Computed values

| compound | space group | system | theory | result | experimental value |
|---|---|---|---|---|---|
| Mo4NH2 | Pbam | - | DFT-r2SCAN | bulk modulus 286 GPa | - |
| Sc2Ba2Te5 | Cmc2_1 | - | DFT-r2SCAN | volume 36.1 Å³/atom | - |
| Al9Ga6PtSc16 | Fm-3m | - | DFT-r2SCAN | magnetic moment 0.00 μB/atom | - |
| SrTe | P4/nmm | - | DFT-HSE06 | theoretical least direct gap 1.76 eV | SrTe (Fm-3m): smallest direct gap 3.6 eV (optical spectroscopy) |
| RuSr3Sb3 | Cmce | - | DFT-r2SCAN | density 5.23 g/cm³; energy above competing phases 164 meV/atom; cohesive energy 3.60 eV/atom | - |
| Co2Mn2Si | R-3m | - | DFT-r2SCAN | formation energy -0.29 eV/atom | - |
| Ni2Be3B | P63/mmc | compare: mixture | DFT-PBEsol | volume in PBEsol 7.73 Å³ per atom; formation energy in PBEsol -0.326 eV per atom | - |
| (10-10) In3ScN4 surface | P6_3mc | - | DFT-r2SCAN | ionization potential 5.28 eV | - |
| MoNa4Se5 | P1 | - | DFT-r2SCAN | formation energy -0.95 eV/atom | - |
| Mo2NiCl8 | C2/m | - | r2SCAN+U+rVV10 | formation energy -1.13 eV/atom | - |
| HfNb3Fe4Al16 | P4/mmm | - | DFT-r2SCAN | volume 14.9 Å³/atom | - |
| trirutile MgBi2O6 | - | - | r2SCAN+rVV10 | density 7.88 g/cm³; energy above competing phases 13 meV/atom; cohesive energy 4.12 eV/atom | - |
| BaSb2 | P2_1/c | - | DFT-r2SCAN | density 5.42 g/cm³; cohesive energy 3.22 eV/atom | - |
| V2OF2 | P-3m1 | - | r2SCAN+rVV10 | magnetic moment 0.00 μB/atom | - |
| LaCr2Fe2Al8 | Fmmm | double counting: fixed, bands: pbesol, kelvin: 600 | PBEsol+DMFT at 600 K with a fixed double counting, paramagnetic | paramagnet's gap by DMFT 0.0 eV; lasting local moment by DMFT 2.13 μB; instantaneous local moment by DMFT 2.84 μB | - |
| MnCoAl2 | P4/mmm | - | DFT-r2SCAN | largest atomic moment 2.90 μB; magnetisation 0.47 T; size of the spin polarisation at Fermi level 48 %; lead of parallel spins over the best other order 93 meV per magnetic atom | - |